| compound | symmetry | system | functional | remark | result | experiment |
|---|---|---|---|---|---|---|
| Sn₂GePb₇ | R3m | - | MACE-MPA-0 (machine-learned potential) | - | heat of formation 0.25 eV atom⁻¹ | - |
| AlBAs₂ | R3m | under uniaxial strain of -2% in the [11̄00] direction | HSE06 | - | average volume per atom 17.9 A^3/atom | - |
| MnFeAuC | P2/m | - | HSE06 | - | mean density of states in a window of roughly ±0.4 eV centred on EF 0.335 states/eV per atom; spin polarization near the Fermi level -3.25 %; largest local spin magnetic moment μ_spin 3.500 μ_B | - |
| ZnAl₅ | P1̄ | - | PBEsol | - | average volume per atom 15.9 A^3/atom | - |
| Zr₃Pd₅AuAl₃ | Imm2 | - | r²SCAN+SOC | doubtful: it includes the strain energy of another functional's geometry | alloy formation enthalpy from the Fm3̄m parent compounds ZrAu₂Al and ZrPd₂Al -2.347 meV per atom | - |
| SrTeF₆ | C2/m | - | PBEsol | - | average volume per atom 22.4 A^3/atom | - |
| SrBi₂HfO₆ | R3 | under 6 GPa | r²SCAN | - | wavenumber of the lowest-lying optical phonon at the Brillouin zone centre (negative if imaginary) 85.41 cm^-1 | - |
| Cd₂HgZnTeSe₂S | Pm | - | PBEsol | - | speed of sound (shear waves, polycrystal) 1.672 km/s; Debye temperature from elastic constants 186.3 K | - |
| PbO | Pnma | - | DD-r²SCANH+SOC | - | calculated energy band gap 2.78 eV | PbO (P4/nmm): band gap = 1.94 eV (300 K, optical absorption) |
| GaAl₂B₂N₅ | Cm | - | LDA | - | average volume per atom 8.4 A^3/atom | - |
| Al3BN3P | P3m1 | on the lattice of Ga3BN3P | HSE06 | - | calculated minimum direct band gap 2.054 eV | - |
| chalcopyrite CdGeP₂ | I4̄2d | under uniaxial strain of -0.5% in the [001] direction | PBEsol | - | strain energy 0.101 meV per atom; applied uniaxial stress (σ > 0 for tension) -0.289 GPa | - |